Simulation summary

* 3R-GaSe, 2D sheet, 1-layer: DFT-LDA ionization energy 5.76 eV; vs observed: GaSe (P-6m2): ionisation energy = 5.4 eV (ultraviolet photoemission in ultrahigh vacuum)
* AlGaNAs [P3m1, no. 156]: r²SCAN (remark: doubtful) density of states within about 0.4 eV of the Fermi level 0.070 states/eV per atom
* Sc3InGa2N6 [Cm]: DFT-LDA calculated widest gap near the Fermi level 1.325 eV, calculated gap between filled and empty levels 1.325 eV
* NiPtGe2 [Pmc2_1, no. 26]: PET-OMat-S (machine-learned potential) formation energy -0.38 eV/atom
* ordered GeS0.5Se0.5 [Pmc2_1, no. 26], 2D sheet, 1-layer: DFT-LDA electron affinity 3.67 eV
* In4TeSeS2 [Cm, no. 8]: PBE+D3(BJ) (remark: without LO-TO splitting) highest zone-center phonon frequency 279 cm-1
* KCsSe(110) slab [F-43m, no. 216], t_film = 14.2 Å: HSEsol ionization energy 3.95 eV
* Ni3Fe [Fm-3m, no. 225]: EAM (force field) volume 10.8 Å³/atom; vs observed: Ni3Fe (Pm-3m): volume = 11.14 Å³/atom (diffraction)
* Co2MoTa(110) slab [Pmmm, no. 47], t_film = 4.3 Å: GGA-PBEsol calculated band gap 0.00 eV
* Tl2O, N substituting for O in a sheet, 1 in 12: r²SCAN electron affinity 4.07 eV
* Ruddlesden-Popper MnSr2O4(001) slab, t_film = 12.5 Å: GGA-PBE (remark: not the ground state) net magnetic moment 0.43 μB/atom
* TiMo2SiC4 [P3m1], neutral Mo vacancy (site 3 of 4), 48-atom cell, from the pure elements: r²SCAN formation energy 2.20 eV
* Al2CTe [R3m], (11-20) surface, 5.4 Å film: PET-MAD-S 1.6 (machine-learned potential) surface energy 0.75 J/m2
* Ti3CN2(10-10) slab [P-3m1, no. 164], t_film = 7.9 Å: GGA-PBE mean distance to the nearest neighbour 1.986 Å, distance between the film's outermost nuclei 6.612 Å, shortest distance between two atoms 1.897 Å
* ordered In0.6Al0.4P [R3m, no. 160]: GGA-PBEsol volume 23.3 Å³/atom
* ordered Ta0.5Nb0.5W6 [Cmmm, no. 65]: SCAN (remark: doubtful: it includes the strain energy of another functional's geometry) formation energy -0.01 eV/atom